According to SCAN0, Na3TeF (Pm-3m) (+3.6% uniaxial strain along [111]) has a calculated smallest direct gap of 4.419 eV. At the PET-OMat-S (machine-learned potential) level, MnFe2Si3 (Cmmm) shows a formation energy of -0.31 eV/atom. At the DFT (LDA) level, Cd5OTe4 (I-4m2) shows a volume of 28.4 Å³/atom. According to PBEsol+U, Gd2B (R-3m) has a density of states within about 0.2 eV of the Fermi level of 0.980 states/eV per atom, a mean Fermi velocity of 2.647 10⁵ m/s, a spin polarisation near the Fermi level of -11.42 % and a largest spin moment on one atom of 7.102 μB. At the N12 level, niobium diarsenide (C2/m) (+3% biaxial strain in the (100) plane) (remark: without LO-TO splitting) shows a highest zone-center phonon of 292 cm-1. In experiments on unstrained NbAs2 (monoclinic, C2/m), the highest zone-centre phonon is 300 cm⁻¹ (single crystal, 10 K, polarized Raman scattering). At the DFT-PBEsol level, Cs2ZnF5 (P4/mmm) shows an elastic constant C33 of 56.31 GPa, an elastic constant C44 of 13.81 GPa, a Poisson's ratio (Hill average) of 0.281, a longitudinal speed of sound in a polycrystal of 3.011 km/s, a transverse speed of sound in a polycrystal of 1.661 km/s and an elastic Debye temperature of 199.8 K. At the mBEEF level, NaSnSb (R3m) shows a volume of 31.6 Å³/atom. According to DFT-PBEsol, BaMg2As2 (I4/mmm) has a lowest optical phonon at the zone centre (negative if imaginary) of 54.40 cm⁻¹, a mean lattice thermal conductivity at 300 K of 2.815 W/(m K), a lattice thermal conductivity across the c axis at 300 K of 3.488 W/(m K) and a mean lattice thermal conductivity at 300 K with a single isotope of each element of 2.968 W/(m K).